Q: What does r²SCAN+U fit to orders, Monte Carlo give for RbFe2F6 [P4_2/mmc] (transition: Néel)?
A: The Néel temperature from energy mapping is 211 K.
Experimentally, RbFe2F6 (Pnma) has a Néel temperature of 16 K (from the magnetic susceptibility, on a powder).